compound  symmetry  theory  result  measured
rhombohedral Sn$_3$Sb$_4$  #166  r²SCAN  v$_F$ (rms) 8.11 10⁵ m/s; ħω_p,a 4.39 eV; plasma frequency along the b axis 4.39 eV; c-axis plasma energy ħω_p 4.65 eV  -
chalcopyrite CuGaSe2  I-42d  r²SCAN  atomic volume 21.8 Å³/atom  volume 21.76 Å³/atom (293 K, diffraction)
tetragonal Si$_3$C$_2$S$_2$  #137  r2SCAN+D4  net magnetic moment μ 0.00 Bohr magnetons per atom  -
rhombohedral HeB$_{12}$  #166  r²SCAN  bulk elastic modulus 210 GPa  -
Lu3Sc4MgIr8  P4/mmm  r²SCAN  bulk elastic modulus 169 GPa  -
CuPt-ordered GaAs$_{0.5}$P$_{0.5}$  -  Boltzmann equation in r2SCAN  relative coherence contribution to the lattice thermal conductivity at 300 K (BTE, r2SCAN) 0.23 %; lattice thermal conductivity anisotropy ratio κ$_{max}$/κ$_{min}$ at 300 K (BTE, r2SCAN) 1.10; worst-direction phonon thermal conductivity k$_{ph}$ at 300 K (Boltzmann transport, r2SCAN) 39.32 W/mK; mean ratio of phonon line width to phonon frequency at 300 K (DFT-BTE, r2SCAN) 0.56 %; average lattice thermal conductivity at 300 K (r2SCAN) 42.1 W/mK  GaAs0.5P0.5 (alloy, F-43m): thermal conductivity 0.14 W/(cm K) (polycrystal, 273 K, Te-, Se- or Si-doped, n = 2-4e18 cm-3)
tetragonal calcium peroxide(0 0 1)  #139  r²SCAN  surface energy γ 0.21 J/m2  -
BaCu6O4  I4122  r2SCAN+U  atomic volume 15.6 Å³/atom  -